rocksalt yttrium monoselenide, (001) biaxial strain, ε = -2%
functional: DFT (PBEsol)
density of states within about 0.2 eV of the Fermi level: 0.464 states/eV per atom
mean Fermi velocity: 8.772 10⁵ m/s
energy relative to the unstrained cell: 15.16 meV/atom
mean in-plane stress, positive in tension: -5.398 GPa

orthorhombic SiO<sub>2</sub> (silicon dioxide) (C222<sub>1</sub>, No. 20)
functional: CHGNet 0.3.0 (machine-learned potential)
volume: 16.0 Å³/atom
observed: volume 15.08 Å³/atom (diffraction)